BaNd2MnS5 (I4/mcm): calculated and measured properties

Lattice constant c
- calculated, DFT-PBE: 13.66 Å
- lab: 13.781 Å (diffraction)

Volume
- calculated, DFT (r2SCAN): 23.94 Å³/atom
- calculated, DFT-PBE: 23.76 Å³/atom
- lab: 23.64 Å³/atom (diffraction)

Lattice constant a
- calculated, DFT-PBE: 7.912 Å
- lab: 7.858 Å (diffraction)